Computed values

When monoclinic ordered Sn0.5Ge0.5 (Pm, no. 6) is calculated with GGA-PBEsol, the lattice constant a is 7.495 Å, the lattice constant b is 4.323 Å, the lattice constant c is 10.55 Å, the density is 5.574 g/cm³, the mean distance to the nearest neighbour is 2.606 Å and the β of the conventional cell is 90.08 °. We ran LDA on orthorhombic lead indium niobate (Amm2, no. 38) (ε_biax = -2% in the (100) plane) and found that its theoretical smallest direct gap is 2.790 eV. We ran PET-MAD-S 1.6 (machine-learned potential) on monoclinic tantalum iodide (Ta2I) (C2/m, no. 12) and found that its energy of formation is 0.46 eV per atom. When tetragonal AlInPBr (P4mm, no. 99) is calculated with rev-vdW-DF2, the volume is 25.9 Å³ per atom. When orthorhombic Ti4CoAl7 intermetallic (Pmmm, no. 47) is calculated with EAM (force field) (remark: not the ground state), the volume is 16.6 Å³ per atom. Measurements on unstrained Na4TeO5 (P-1) find a volume of 11.88 Å³/atom (diffraction). We ran GGA-PBEsol on triclinic Na4TeO5 (P-1, no. 2) (ε_biax = +3.6% in the (001) plane) and found that its volume is 13.1 Å³ per atom. We ran BLYP on Si2GeO6 (C222) (-1.6% biaxial strain in the (001) plane) and found that its mean electron mass is 1.23 electron masses. In experiments on BaCr2As2 (I4/mmm), the ordered moment is 1.88 μB (ThCr2Si2 type tetragonal, for Cr, 2 K, powder neutron diffraction). We ran LDA on tetragonal barium chromium arsenide (BaCr2As2) (I4/mmm, no. 139) and found that its density of states within about 0.2 eV of the Fermi level is 0.739 states/eV per atom and its largest spin moment on one atom is 2.141 μB. We ran GGA-PBE on LaVZn2 (P4/mmm) (on the lattice of LaMnZn2) and found that its mean Fermi velocity is 2.450 10⁵ m/s, its spin polarisation near the Fermi level is 16.47 % and its largest spin moment on one atom is 1.690 μB. We ran vdW-DF2 on moncheite (platinum ditelluride) (remark: doubtful: it relaxed to a cell whose proportions differ from the given one's by over 8%) and found that its bulk modulus is 33 GPa. We ran PBE0 on tetragonal ordered MgSe0.5S0.5 (P4/mmm, no. 123) and found that its theoretical band gap is 3.81 eV. We ran PBE+U on triclinic CoY2Ge2O8 (P1, no. 1) and found that its lattice constant a is 5.157 Å, its lattice constant b is 8.043 Å and its lattice constant c is 8.979 Å. When trigonal InBN2 (P-3m1, no. 164) is calculated with r2SCAN+rVV10, the density of states within about 0.2 eV of the Fermi level is 0.164 states/eV per atom. We ran GGA-PBE on monoclinic ordered Sc0.75Al0.25N (C2/m, no. 12) and found that its theoretical band gap is 0.27 eV. We ran GGA-PBE on tetragonal SnCdSSe (P4/mmm, no. 123) and found that its elastic constant C13 is 27.75 GPa, its elastic constant C33 is 122.1 GPa, its elastic constant C44 is 20.59 GPa, its Poisson's ratio (Hill average) is 0.297, its longitudinal speed of sound in a polycrystal is 3.971 km/s and its transverse speed of sound in a polycrystal is 2.134 km/s. When tetragonal ordered W0.5Mo0.5O3 (P4cc, no. 103) is calculated with PW91 (remark: doubtful: it includes the strain energy of another functional's geometry), the energy of formation is -2.07 eV per atom. When a freestanding sheet of germanium(IV) sulfide (biaxial in-plane strain ε = +0.8%) is calculated with GGA-PBEsol, the ionization potential is 5.66 eV. When cubic strontium hafnate (Pm-3m, no. 221) is calculated with LAK, the volume is 14.1 Å³ per atom. As measured, unstrained GeS (Pnma) has a smallest direct gap of 1.7 eV (single crystal, 20 K, photoreflectance). We ran GW (G0W0@PBE) on orthorhombic germanium monosulfide (Pnma, no. 62) (ε_biax = +1% in the (100) plane) and found that its theoretical smallest direct gap is 1.742 eV. In experiments on GaMn3C (Pm-3m), the volume is 11.83 Å³/atom (diffraction). When antiperovskite GaMn3C is calculated with GGA-PBEsol, the volume is 10.7 Å³ per atom. When tetragonal ordered Mg0.5Cd0.5GeP2 (I-4, no. 82) (ε_biax = +2.4% in the (001) plane) is calculated with GGA-PBEsol, the theoretical smallest direct gap is 1.114 eV. When Re2N3F3 (C2) is calculated with r²SCAN (remark: doubtful), the density of states within about 0.2 eV of the Fermi level is 0.104 states/eV per atom. When TiPt6Si6 (P6/mmm) (at 10 GPa) is calculated with SCAN, the net moment is 0.06 μB per atom. When monoclinic barium indium niobium oxide (Ba4InNbO8) (C2/m, no. 12) is calculated with SCAN (remark: doubtful: it includes the strain energy of another functional's geometry), the energy of formation is -2.90 eV per atom. When rhombohedral ordered Ga0.2Al0.8P0.2As0.8 (R3m, no. 160) (ε_biax = +2% in the (0001) plane, all other strains zero) is calculated with HSEsol, the theoretical smallest direct gap is 1.739 eV. When rhombohedral zirconium tantalum carbide (ZrTaC2) (R-3m, no. 166) is calculated with r²SCAN, the lattice constant a is 3.230 Å, the lattice constant c is 15.91 Å, the density is 10.26 g/cm³ and the mean distance to the nearest neighbour is 2.267 Å. We ran GGA-PBEsol on Ba2AlTaO6 (P4/mmm) (+1% biaxial strain in the (001) plane) (remark: doubtful) and found that its mean electronic relative permittivity is 4.997. We ran PBE+U on orthorhombic Cr2CaP2O10 (Fddd, no. 70) and found that its lattice constant a is 7.250 Å, its lattice constant b is 11.65 Å and its lattice constant c is 15.90 Å. Experiment gives FeCl3 (hexagonal, R-3) a density of 2.9 g/cm³ (298 K). We ran rev-vdW-DF2 on hexagonal iron(III) chloride (P63/mcm, no. 193) and found that its lattice constant a is 5.914 Å, its lattice constant c is 5.541 Å, its density is 3.209 g/cm³ and its mean distance to the nearest neighbour is 2.253 Å. We ran r²SCAN on orthorhombic Ga3PAs2 (Cmc21, no. 36) (with the lattice vectors of Al3PAs2) and found that its hole mass (harmonic mean over directions) is 0.187 m_e. When orthorhombic potassium manganese titanium oxide (KMnTiO4) (Pmc21, no. 26) is calculated with PBE+U, the largest spin moment on one atom is 3.890 μB. When NbCu5 (R-3c) is calculated with MACE-MPA-0 (machine-learned potential) (remark: without LO-TO splitting), the top optical phonon is 223 cm⁻¹.